Simulation summary

Q: What does r2SCAN, Reuss's bound at 300 K give for Au₂C₂Ti₃ (space group R3̄m)?
A: The BR (300 K, r2SCAN) is 166.4 GPa.

Q: What does r2SCAN, Reuss's bound at 300 K give for Na2PtCuAl4Ge2 (space group I4/mmm)?
A: The BR (300 K, r2SCAN) is 49.2 GPa.

Task: estimate the r2SCAN, Reuss's bound at 300 K result for Al3TaN4 (space group P63/mmc).
Answer: BR (300 K, r2SCAN) 287.0 GPa

Q: What does r2SCAN, Reuss's bound at 300 K give for CuO₄ScZn₂ (space group P3̄m1)?
A: The BR (300 K, r2SCAN) is 144.9 GPa.

Task: estimate the r2SCAN, Reuss's bound at 300 K result for rock-salt TaC (space group Fm-3m).
Answer: BR (300 K, r2SCAN) 329.0 GPa
Experiment gives TaC (Fm-3m) a bulk modulus of 344 GPa (room-temperature experiment of Brown et al. 1966).

Task: estimate the r2SCAN+rVV10, Reuss's bound at 300 K result for Be₂Rb₂Te₄Zn (space group Ibam).
Answer: BR (300 K, r2SCAN) 23.1 GPa

Task: estimate the r2SCAN, Reuss's bound at 300 K result for MnN₃Ti₂ (space group P3̄m1).
Answer: BR (300 K, r2SCAN) 223.0 GPa

Q: What does r2SCAN, Reuss's bound at 300 K give for LiLa2LuSi2O8F2 (space group P21)?
A: The BR (300 K, r2SCAN) is 100.5 GPa.